{"compound": "rutile O2Sn", "system": "-1.5% (001) biaxial strain", "method": "HSE06@PBE", "calculated band gap Eg [eV]": 2.9, "experiment": "unstrained O2Sn (rutile, P42/mnm): band gap 3.7 eV (0 K)"}
{"compound": "KCdBi", "space_group": "P4/nmm", "system": "on the lattice of KCdSb", "method": "DFT-LDA", "calculated band gap Eg [eV]": 0.0}
{"compound": "CdSSeZn", "space_group": "R3m", "method": "DFT (PBEsol)", "calculated band gap Eg [eV]": 0.5, "experiment": "Cd0.5Zn0.5S0.5Se0.5 (wurtzite, P63mc): band gap 2.45 eV (film, 300 K, optical transmission)"}
{"compound": "antifluorite Rb2S", "method": "HSE06 hybrid DFT", "calculated band gap Eg [eV]": 3.0}
{"compound": "zinc-blende GeSi", "space_group": "F-43m", "method": "DFT (PBE)", "calculated band gap Eg [eV]": 0.6, "experiment": "Si0.5Ge0.5 (alloy, amorphous): optical gap 1.45 eV (film, hydrogenated a-Si,Ge:H, about 50 at.% Ge, glow discharge, Tauc plot)"}
{"compound": "HfSiC2", "space_group": "P3m1", "method": "DFT-LDA", "calculated band gap Eg [eV]": 1.2}
{"compound": "NaMgAs", "space_group": "P4/nmm", "system": "+1% biaxial strain in the (001) plane", "method": "GW (G₀W₀@PBE)", "calculated band gap Eg [eV]": 1.8}
{"compound": "beta-Sn", "space_group": "I41/amd", "system": "+2% biaxial strain in the (001) plane, other dimensions held", "method": "DFT (PBEsol)", "calculated band gap Eg [eV]": 0.0, "experiment": "unstrained Sn (I41/amd): band gap 0 eV (a metal, no gap)"}
{"compound": "zinc-blende InP", "space_group": "F-43m", "method": "DFT-LDA", "calculated band gap Eg [eV]": 0.5, "experiment": "band gap 1.35 eV (300 K)"}
{"compound": "fluorite-type LaH2", "space_group": "Fm-3m", "method": "MS2", "calculated band gap Eg [eV]": 0.0, "experiment": "band gap 0 eV (a metal, no gap)"}
{"compound": "NbCo2Al", "space_group": "P4/mmm", "method": "PW91", "calculated band gap Eg [eV]": 0.0}
{"compound": "rhombohedral N3Na", "system": "ε_[11-20] = +2%, uniaxial", "method": "r2SCAN meta-GGA", "remark": "doubtful: the cells may differ in a second way, such as a distortion that only some of them made, so their differences needn't come from the stated change", "calculated band gap Eg [eV]": 4.5}
{"compound": "Ir3Ti", "space_group": "I4/mmm", "method": "PBE+SOC", "calculated band gap Eg [eV]": 0.0}
{"compound": "rutile GeO2", "space_group": "P42/mnm", "system": "at 6 GPa", "method": "HSE06@PBE", "calculated band gap Eg [eV]": 3.7, "experiment": "GeO2 (rutile, P42/mnm) at ambient pressure: band gap 4.68 eV"}
{"compound": "NaCl-type BaS", "system": "+1.5% (111) biaxial strain", "method": "PBE0", "calculated band gap Eg [eV]": 3.9, "experiment": "unstrained BaS (rock salt, Fm-3m): band gap 3.8 eV (indirect)"}
{"compound": "double perovskite Ba2MgO6W", "method": "HSE06 hybrid DFT", "calculated band gap Eg [eV]": 4.1}
{"compound": "zircon LuO4V", "method": "DFT-LDA", "calculated band gap Eg [eV]": 3.0, "experiment": "optical gap 3.76 eV (at an unstated temperature, by optical absorption, on a single crystal)"}
{"compound": "Zr2N2S", "space_group": "P-3m1", "method": "DFT (PBEsol)", "calculated band gap Eg [eV]": 0.5, "experiment": "Zr2N2S (P63/mmc): optical gap 2.9 eV (film, nanostructure, 99 nm, ellipsometry)"}
{"compound": "MgO3Zn2", "space_group": "P3m1", "system": "ε_[0001] = +0.5%, uniaxial", "method": "PBE0", "calculated band gap Eg [eV]": 3.7, "experiment": "MgO3Zn2 (alloy, P63mc): band gap 3.99 eV (film, optical transmission)"}
{"compound": "Al2GaP2Sb", "space_group": "I-4m2", "method": "HSE06@PBE", "calculated band gap Eg [eV]": 1.6}
{"compound": "AlCu", "space_group": "Pmmn", "method": "DFT (PBEsol)", "calculated band gap Eg [eV]": 0.0, "experiment": "AlCu (body-centered orthorhombic): band gap 0 eV (metallic, no gap)"}
{"compound": "STeZn2", "space_group": "R3m", "method": "HSE06@PBE", "calculated band gap Eg [eV]": 1.1, "experiment": "ZnS0.5Te0.5 (alloy): band gap 2.36 eV"}
{"compound": "rhombohedral KNbO3", "system": "+1% strain along [0001], no Poisson relaxation", "method": "r2SCAN meta-GGA", "calculated band gap Eg [eV]": 2.7}
{"compound": "Ga2InN4Sc", "space_group": "Cmmm", "method": "DFT (PBEsol)", "calculated band gap Eg [eV]": 0.0}